Calculated properties

At the PBE level, Mn₃Ni₃Ge₂ (manganese nickel germanide) [Amm2] shows a net magnetic moment μ of 0.83 μ_B/atom. At the PBEsol level, BeNi [Pm-3m] (-1.6% biaxial strain in the (001) plane) shows a theoretical density of 6.552 g/cc, an avg. NN distance r_NN of 2.235 Å, a distance from beryllium to the closest atom in its first coordination shell of 2.235 Å, a first-shell Be bond distance (max.) of 2.235 Å and a lattice strain perpendicular to the (001) planes of 2.754 %. Measurements on unstrained BeNi (Pm-3m) find a density of 6.252 g/cm³ (X-ray density). At the rSCAN level, SrRuPt intermetallic [Imma] (remark: doubtful: it includes the strain energy of another functional's geometry) shows a formation enthalpy of -0.32 eV atom⁻¹. According to LDA, SSeSn₄Te₂ [C2/m] (at the lattice parameters of Ge₄SSeTe₂) has an avg. NN distance r_NN of 2.748 Å and a mean bond length between the Sn site and its 6 nearest neighbours of 2.816 Å. At the PET-OMat-S (machine-learned potential) level, IrCoSi₂ (iridium cobalt silicide) [Pmn2₁] shows a formation enthalpy of -0.59 eV atom⁻¹. According to PBEsol, GaAl₂Sb₃ (gallium aluminum antimonide) [P3m1] has a shear modulus (VRH average) of 29.58 GPa, a polycrystalline Young's modulus (Hill) of 74.90 GPa, an elastic stiffness c11 of 98.05 GPa, an elastic stiffness c12 of 33.85 GPa and an elastic stiffness c13 of 28.19 GPa. At the LAK level, CdHg₄Te₅ (cadmium mercury telluride) [I4̄m2] (+1.5% biaxial strain parallel to (100)) shows a calculated bandgap of 0.00 eV. When unstrained CdHg4Te5 (alloy, F-43m) is measured, the band gap is 0.15 eV (295 K, standard empirical value). According to MACE-MPA-0 (machine-learned potential), In2ZrN2S2 [P-6m2] has a lowest zone-centre optic mode frequency (negative when imaginary) of -190.7 cm⁻¹.